Calculated properties

[LDA] orthorhombic PtK2SeS [Pmmm, orthorhombic], 1 + 1 superlattice: formation energy from the elements = -0.99 eV per atom
[LAK] tetragonal PbGeSn2S2Se2 [P4/mmm, tetragonal], 1 + 1 superlattice: mean atomic volume = 27.4 Å³ per atom
[MACE-MPA-0 (machine-learned potential)] Y2Fe2CuNi6Pt [P-6m2], 1 + 1 superlattice: elastic constant C44 = 62.27 GPa, isotropic Poisson ratio (VRH) = 0.313, aggregate compressional wave velocity VP = 5.298 km/s, polycrystalline shear wave velocity = 2.761 km/s, Debye temperature ΘD from the average sound velocity = 376.7 K
[LDA] trigonal NiMnSeTe [P3m1, trigonal]: net spin moment = 0.81 μB/atom
[PBEsol] rhombohedral FeBiO3 [R3c, rhombohedral] (remark: not the ground state): formation energy from the elements = -1.26 eV per atom
[r²SCAN+D3(BJ)] GaSe, ultrathin sheet, two layers, parallel, Se over Se: ionization energy = 5.83 eV
[r2SCAN] trigonal Bi2Mg2Ca [P-3m1, trigonal]: formation energy from the elements = -0.70 eV per atom
[r2SCAN] GaTe, sheet: CBM depth below vacuum = 3.73 eV
[r2SCAN] orthorhombic Ni3Mo [Pmmn, orthorhombic]: D(E) averaged from about 0.4 eV below to about 0.4 eV above EF = 0.782 states/eV per atom
[PBE] monoclinic ordered Hf0.5Ti0.5Si0.5Ge0.5 [Pm, monoclinic]: mean atomic volume = 16.8 Å³ per atom
[PBE+D3(BJ)] ordered GaTe0.5Se0.5, ultrathin sheet, two layers, parallel, Se over a hollow: computed direct band gap = 0.948 eV
[MACE-MPA-0 (machine-learned potential)] trigonal GaAgO2 [P3m1, trigonal]: mean atomic volume = 13.9 Å³ per atom; vs experimental value: GaAgO2 (Pna21): volume = 13.59 Å³/atom (293 K, diffraction)
[PBEsol] Ti4Ta2AlCrC4 [P-6m2], 1 + 1 superlattice: formation energy from the elements = -0.63 eV per atom
[PBEsol] orthorhombic Cr2Ti2CN3 [Cmm2, orthorhombic], 2 + 2 superlattice: mean atomic volume = 8.9 Å³ per atom
[HSE06] cubic ordered Si0.5Ge0.5O2 [F-43m, cubic], 1 + 1 superlattice: computed band gap = 6.05 eV
[Stillinger-Weber (force field)] monoclinic Zn2Cd4Se3S3 [Pm, monoclinic], 1 + 1 superlattice: mean atomic volume = 24.5 Å³ per atom